| crystal | space group | case | method | result | measured |
|---|---|---|---|---|---|
| Ta4GaC3 | P63/mmc, No. 194 | substitutional nitrogen on the carbon site (site 1 of 2), 16.7% N doping | DFT-r2SCAN | lattice constant a 3.140 Å; lattice parameter c 23.73 Å; mean distance between the dopant and its 6 nearest neighbours 2.279 Å; relative variation of the volume per atom -0.158 % | - |
| CaMg5InGa | C2/c, No. 15 | - | rMS-RPBEl | atomic volume 24.7 A^3/atom | - |
| BaZnO2(0 1 0) slab | Pna21, No. 33 | film thickness 11.0 Å | DFT-HSE06 | calculated smallest direct gap 3.531 eV | - |
| Hg5ZnSeTe5 | P1 | - | SOGGA | calculated gap between the highest occupied and lowest unoccupied levels 0.000 eV | - |
| B3PAsSb(0 1 0) slab | Cm, No. 8 | film thickness 3.4 Å | DFT-r2SCAN | E_vac − E_VBM 5.52 eV | - |
| GdCoPb2Si | Fmm2, No. 42 | - | DFT-r2SCAN | net spin moment 1.40 Bohr magnetons per atom | - |
| Cr2NbMoN4(11-20) slab | P3m1, No. 156 | film thickness 7.0 Å | DFT-HSE06 | calculated band gap 0.00 eV | - |
| ordered Hf0.75Ti0.25Se2 | R-3m, No. 166 | - | DFT (LDA) | near-Fermi-level density of states (DOS, window half-width ≈ 0.4 eV) 0.189 states/eV per atom | - |
| MgAl2Se4 | P-42m, No. 111 | substitutional indium on the aluminum site, 1-in-8 replacement | evGW0@PBEsol | calculated width of the largest electronic gap close to E_F 2.990 eV; calculated gap between the highest occupied and lowest unoccupied levels 2.990 eV | - |
| AgGaTe2(0 1 0) slab | P21/c, No. 14 | film thickness 8.2 Å | DFT-PBEsol | calculated smallest direct gap 1.107 eV | bulk AgGaTe2 (chalcopyrite, I-42d): band gap = 1.32 eV (298 K, direct) |
| YSc2Rh3 | P4/mmm, No. 123 | - | DFT-PBEsol | near-Fermi-level density of states (DOS, window half-width ≈ 0.4 eV) 0.449 states/eV per atom | - |
| ordered GaTe0.5Se0.5 | P63mc, No. 186 | isolated sheet, 2 monolayers | HSE06+D3 | calculated smallest direct gap 1.748 eV; directionally averaged hole effective mass (harmonic mean) 0.202 mₑ | GaTe0.5Se0.5 (alloy, monoclinic, C2/m): band gap = 1.8 eV (nanostructure, photoluminescence) |
| MgCuAs | Pnma, No. 62 | neutral missing magnesium atom (8-fold site), 48-atom simulation cell | DFT-r2SCAN | average outward displacement of the defect's nearest neighbors -0.028 Å; greatest distance moved by any host atom 0.138 Å | - |
| In2Sb4O8BrCl | I4/mmm, No. 139 | - | DFT-r2SCAN | directionally averaged hole effective mass (harmonic mean) 0.733 mₑ; median optical transition energy 6.187 eV | - |
| Ba3Sr3Ca | P63/m, No. 176 | - | PET-OMat-S (machine-learned potential) | C44 4.49 GPa; Poisson's ratio from the Hill-averaged bulk and shear moduli 0.308; speed of sound (longitudinal, polycrystalline) 2.260 km s⁻¹; polycrystalline transverse sound velocity 1.190 km s⁻¹; Debye temperature derived from elastic moduli 103.2 K | - |
| Zr2TiIr2In3 | Amm2 | (010) surface, 19.3 Å film | r2SCAN+SOC | near-Fermi-level density of states (DOS, window half-width ≈ 0.2 eV) 0.513 states/eV per atom | - |